Computed values

With LDA, we obtain for WReS₄ (tungsten rhenium sulfide) [P6̄m2] a density of states within about 0.2 eV of the Fermi level of 0.621 states/eV per atom and a largest spin moment on one atom of 0.018 μB. With GGA-PBE, we obtain for a 2D form of PtTe₂ (platinum telluride) a calculated smallest direct gap of 1.024 eV. With MACE-MPA-0 (machine-learned potential), we obtain for CdGeN₂ [P3m1] ((101̄0)-plane biaxial strain: +1%) an energy relative to the unstrained cell of 1.919 meV/atom and a mean in-plane stress, positive in tension of 2.200 GPa. With PBE+U, we obtain for Rb₄MnCo₃F₁₂ (rubidium manganese cobalt fluoride) [Cmmm] a largest spin moment on one atom of 4.670 μB. In the lab, GeO2 (rutile, P42/mnm) at ambient pressure shows a band gap of 4.68 eV. Calculations on β-quartz GeO₂ [P6₂22] (at p = 9 GPa) with HSE06@PBE yield a calculated band gap of 5.3 eV. With r²SCAN, we obtain for Ge2ZrTiO8 [P2] (+0.75% biaxial strain in the (001) plane) a lattice constant a of 5.409 Å, a lattice constant b of 5.428 Å, a lattice constant c of 5.490 Å, a density of 4.876 g/cm³, a mean distance to the nearest neighbour of 1.919 Å and a shortest distance from Ge to its first shell of neighbours of 1.878 Å. With PET-OMat-S (machine-learned potential), we obtain for Pb₃Se₂Te [Immm] (-1.6% [010] uniaxial strain) a volume of 31 Å³ per atom. Calculations on CsK [Pm-3m] (-3% biaxial strain in the (001) plane) with r²SCAN (remark: without LO-TO splitting) yield a highest zone-center phonon of 58 cm⁻¹. Calculations on CsRbO (cesium rubidium oxide) [F4̄3m] ((001)-plane biaxial strain: -1%) with GGA-PBEsol yield a calculated band gap of 1.7 eV. Calculations on Ga₄NPSb₂ [R3m] (at p = 1 GPa) with GGA-PBEsol yield a volume of 22 Å³ per atom. Calculations on Ga8N5P3 [P3m1] with GGA-PBE yield a formation energy of -0.2 eV per atom. Calculations on HfZr₂N₃ (hafnium zirconium nitride) [C2/m] with AM05 yield a density of states within about 0.4 eV of the Fermi level of 0.314 states/eV per atom. Experimentally, ZnS (P63mc) has a = 3.82, c = 12.48 Å (4H). Experimentally, ZnS (hexagonal, P63mc) has a density of 4.09 g/cm³. With GGA-PBEsol, we obtain for 4H-ZnS [P63mc] (started as P63mc (form 2)) a density of 4.204 g/cm³, a mean distance to the nearest neighbour of 2.320 Å, a lattice constant a of 3.787 Å, a lattice constant c of 12.40 Å and a shortest distance from Zn to another atom of 2.319 Å. Calculations on ordered MoS₁.₅Se₀.₅ [R3m] with PBE+D3(BJ) yield a volume of 18 Å³ per atom. Calculations on Ca₂Co₂In intermetallic [C2] with GGA-PBE yield a lattice constant a of 9.710 Å, a lattice constant b of 5.748 Å, a lattice constant c of 7.843 Å and a β of the conventional cell of 102.8 °. Calculations on Zn₃InAlO₆ (zinc indium aluminum oxide) [R3m] with revPBE yield a hole mass (harmonic mean over directions) of 0.781 m_e. Experimentally, CdS (P63mc) has a static permittivity of 8.9 (hexagonal, single crystal). Calculations on hexagonal CdS with GGA-PBE (remark: doubtful) yield a static dielectric constant of 10. Measurements on SnSe2 (P-3m1) find a band gap of 1.02 eV. With HSE06+D3(BJ), we obtain for 1T-SnSe₂ a calculated band gap of 1.0 eV. Experiment gives unstrained LuH2 (Fm-3m) a highest zone-centre phonon of 1200 cm⁻¹ (powder, Raman spectroscopy). Calculations on cubic LuH₂ ((110) biaxial strain, ε∥ = +1.5%, ε⊥ = 0) with r²SCAN (remark: without LO-TO splitting) yield a highest zone-center phonon of 1190 cm⁻¹. Calculations on Ag₂BiPS₄ [C2/m] with GGA-PBE yield a calculated band gap of 0.0 eV. Calculations on La₂PtAlSn₂ intermetallic [Imm2] with PET-OMAD-S (machine-learned potential) (remark: without LO-TO splitting) yield a highest zone-center phonon of 345 cm⁻¹. With vdW-DF2, we obtain for 3R-MoSSe [R3m] (+2% [112̄0] uniaxial strain) a calculated smallest direct gap of 1.205 eV. With HSEsol, we obtain for AgTaO3 [Pm-3m] (+3% biaxial strain in the (001) plane) a calculated band gap of 3.1 eV. Calculations on PbZrO2Se [P4/mmm] with GGA-PBEsol yield a lattice constant a of 4.138 Å, a lattice constant c of 5.426 Å, a density of 7.317 g/cm³, a mean distance to the nearest neighbour of 2.369 Å, a shortest distance from Pb to its first shell of neighbours of 2.926 Å and a longest distance from Pb to its first shell of neighbours of 2.926 Å. With SevenNet-l3i5 (machine-learned potential), we obtain for Hf₃P₂S₃ [P6̄2m] (+3.6% strain along [112̄0], no Poisson relaxation) an energy relative to the unstrained cell of 16.15 meV/atom and a uniaxial stress, positive in tension of 7.211 GPa. Calculations on PdNi₃Si₄ (palladium nickel silicide) [Pm] (+1.2% [001] uniaxial strain) with GFN1-xTB (tight binding) (remark: doubtful: it relaxed to a cell whose proportions differ from the given one's by over 8%) yield a volume of 14 Å³ per atom. With GGA-PBE, we obtain for Sr₅Sb₃O₁₂ [P1̄] (-1.6% [010] uniaxial strain) a longest distance from Sr to its first shell of neighbours of 3.097 Å and a mean transverse strain of 0.502 %. With GGA-PBEsol, we obtain for Pb₅CdTe₆ (lead cadmium telluride) [C2/m] (+1% [100] uniaxial strain) (remark: doubtful: the gap is so narrow that the bands may be inverted) an electron effective mass of 0.17 electron masses. Measurements on unstrained CuGaO2 (rhombohedral delafossite, R-3m) find a highest zone-centre phonon of 729 cm⁻¹ (Raman spectroscopy). With GGA-PBEsol, we obtain for CuGaO₂ (copper gallium oxide) [Pna2₁] ((100)-plane biaxial strain: -1.5%) (remark: without LO-TO splitting) a highest zone-center phonon of 686 cm⁻¹. With HSE06@PBE, we obtain for a 2D form of MoSeTe (biaxial strain ε∥ = +1.2%) a calculated smallest direct gap of 1.548 eV. Calculations on CuCrAsI [R3m] (+1% biaxial strain in the (0001) plane) with GGA-PBE yield a magnetic moment of 0.8 μB per atom. With r²SCAN, we obtain for ordered CdS₀.₅Se₀.₅ [R3̄m] a formation energy of -0.7 eV per atom.